Computed values

Calculations on rhombohedral Pt2Cu3 (R-3m, rhombohedral) (under biaxial strain of +2.4% in the (0001) plane, other dimensions fixed) with HSE06 yield a density of electronic states g(E) within roughly 0.2 eV on either side of the Fermi level of 0.298 states/eV per atom, a strain energy of 21.34 meV per atom and a mean in-plane stress σ_∥ (positive = tensile) of 9.741 GPa.

With LAK, we obtain for orthorhombic Ta2PtPd (Cmmm, orthorhombic) ((001) biaxial strain, ε = +1.5%) (remark: doubtful) a strain energy of 10.39 meV per atom.

Calculations on trigonal Ta2V4C3 (P3m1, trigonal) with r2SCAN yield an enthalpy of formation of -0.6 eV atom⁻¹.

Calculations on orthorhombic MgYNO (Pmc2_1, orthorhombic) with BEEF-vdW yield a calculated E_gap of 1.6 eV.

Calculations on monoclinic Y2Ag2Se3S (Cm, monoclinic) with r2SCAN+D3(BJ) yield a calculated direct gap E_g,dir of 2.190 eV.

With rigid-ion Morse (force field), we obtain for scheelite-type ZrGeO4 ((100) biaxial strain, ε = +1.6%) a frequency of the lowest Γ-point optical mode (negative values denote imaginary frequencies) of 153.7 1/cm.

With PBEsol, we obtain for rhombohedral CsNa2LaI6 (R3, rhombohedral) (remark: doubtful) a directionally averaged hole effective mass (harmonic mean) of 1.562 mₑ.

With r2SCAN, we obtain for tetragonal Ca2CdSnN (P4/mmm, tetragonal) a density of electronic states g(E) within roughly 0.2 eV on either side of the Fermi level of 0.546 states/eV per atom, an intraband plasma frequency ω_p (isotropic average) of 4.552 eV, an intraband plasma frequency ω_p (E ∥ ab) of 4.564 eV, a Drude plasma frequency for light polarized along c of 4.529 eV, a product of resistivity and electron mean free path, averaged over directions of 13.55 10⁻¹⁶ Ω m² and a product of resistivity and electron mean free path in the ab plane of 13.97 10⁻¹⁶ Ω m².

With HSE06, we obtain for hexagonal Co3Zn (P-6m2, hexagonal) an average volume per atom of 12 Å³/atom.

Calculations on Pt2Si (I4/mmm) (+2% uniaxial strain along [001], other dimensions held) with PBEsol yield a frequency of the lowest Γ-point optical mode (negative values denote imaginary frequencies) of 123.6 1/cm, an e-ph resistivity at 300 K (I ∥ ab) of 4.911 uOhm cm, a phonon-induced electrical resistivity in the c direction at 300 K of 3.557 uOhm cm, a λ of 0.251 and an electronic MFP λ_e (T = 300 K) of 33.46 nm. Experimentally, Pt2Si (I4/mmm) has a resistivity of 35.2 μΩ cm (film, 295 K, four-point probe).

Calculations on Na2HfF6 (P-31m) with PET-MAD-S 1.6 (machine-learned potential) (remark: without LO-TO splitting) yield a top zone-centre optical mode of 578 1/cm.

With r2SCAN, we obtain for tetragonal Sr2InO3H (I4mm, tetragonal) a directionally averaged hole effective mass (harmonic mean) of 0.711 mₑ.

Calculations on tetragonal BaCu2O2 (I4_1/amd, tetragonal) (at 9 GPa) with WC yield an average volume per atom of 15 Å³/atom. Experimentally, BaCu2O2 (I41/amd) at ambient pressure has a volume of 16.48 Å³/atom (diffraction).

With HSE06+BSE, we obtain for Rb2CdF4 (I4/mmm) (+1.6% biaxial strain in the (001) plane) a binding energy of the lowest Q = 0 exciton of 1.600 eV, a lowest optically allowed excitonic transition energy of 5.343 eV and an index of refraction n at a wavelength of 589 nm accounting for electron-hole attraction of 1.553.

With PET-OMat-S (machine-learned potential), we obtain for orthorhombic InGaB2Sb4 (Amm2, orthorhombic) an average volume per atom of 25 Å³/atom.

With r2SCAN, we obtain for orthorhombic CaGeO3 (Cmcm, orthorhombic) a ρ_calc of 5.142 g/cm^3, a mean nearest-neighbour distance of 1.997 Å, a length of lattice vector a of 2.921 Å, a unit-cell parameter b of 9.981 Å, a lattice parameter c of 7.121 Å and a Ge-site bond length averaged over the 6 nearest neighbours of 1.927 Å. When CaGeO3 (perovskite, Pnma) is measured, the density is 5.17 g/cm³.

Calculations on cubic ScRhNiIn (F-43m, cubic) with HSE06 yield an average volume per atom of 16 Å³/atom.

With SevenNet-0 (machine-learned potential), we obtain for CaOs2Al3 (P4/mmm) an average volume per atom of 17 Å³/atom.

Calculations on omega-phase Nb (+1.5% uniaxial deformation along [1-100]) with PET-OMAD-S (machine-learned potential) yield an average volume per atom of 18 Å³/atom. As measured, unstrained Nb (Im-3m) has a volume of 18.56 Å³/atom (diffraction).

Calculations on orthorhombic MgZr2In (Cmmm, orthorhombic) with r2SCAN yield a lattice parameter c of 4.454 Å, a ρ_calc of 6.117 g/cm^3 and an average distance between Zr and its 12 nearest neighbours of 3.137 Å.

With r2SCAN, we obtain for CuAl3 (Pm-3m) an intrinsic resistivity at 300 K of 4 uOhm cm.

With PBEsol, we obtain for half-Heusler TaPtGa a VRH Poisson's ratio of 0.327, a polycrystalline longitudinal elastic wave velocity v_l of 4.625 km s⁻¹, a S-wave velocity of the polycrystalline material of 2.344 km s⁻¹ and a Debye temperature (elastic) of 298.8 K.

Calculations on tetragonal Rb2Na2SeTe (P4mm, tetragonal) with MS-PBEl (remark: doubtful) yield a directionally averaged hole effective mass (harmonic mean) of 1.277 mₑ.

Calculations on Rh3Co (Pm-3m) with HSE06 yield an enthalpy of formation of -0.1 eV atom⁻¹.

With MACE-MPA-0 (machine-learned potential), we obtain for InAl4PSb4 (R3m) a frequency of the lowest Γ-point optical mode (negative values denote imaginary frequencies) of 31.06 1/cm.

With PET-MAD-S 1.6 (machine-learned potential), we obtain for monoclinic Ta2Nb3W (Cm, monoclinic) a G_H of 33.08 GPa, a modulus of elasticity (Hill average) of 91.33 GPa, a highest Gamma-point phonon wavenumber of the calculated cell of 191.8 1/cm, a mixing energy relative to Ta5W and Nb5W in the C2/m structure of 2.938 meV per atom, a VRH Poisson's ratio of 0.381 and a polycrystalline longitudinal elastic wave velocity v_l of 3.658 km s⁻¹.

Calculations on 6H-SiC (P63mc) (+1% biaxial strain in the (10-10) plane) with r2SCAN+D4 yield a calculated direct gap E_g,dir of 3.518 eV. Measurements on unstrained SiC (cubic, F-43m) find a smallest direct gap of 6.0 eV (300 K).

With MACE-MPA-0 (machine-learned potential), we obtain for BeCd2Zn5S8 (R3m) an enthalpy of formation of -0.8 eV atom⁻¹.

With PBEsol, we obtain for triclinic ordered PtI0.5Br1.5 (P1, triclinic) a S-wave velocity of the polycrystalline material of 0.958 km s⁻¹ and a Debye temperature (elastic) of 103.3 K.

Calculations on monoclinic NaAgAlF6 (C2, monoclinic) with r2SCAN+SOC yield a calculated E_gap of 0.0 eV.

Calculations on Ga4B3As7 (R3m) with PBEsol yield a G_H of 58.17 GPa, a modulus of elasticity (Hill average) of 142.8 GPa, an elastic stiffness constant C11 of 160.7 GPa, an elastic stiffness constant C12 of 46.77 GPa and an elastic stiffness constant C13 of 41.10 GPa.

With HSE06, we obtain for monoclinic SrMg2Zn2 (C2/m, monoclinic) an enthalpy of formation of -0.1 eV atom⁻¹.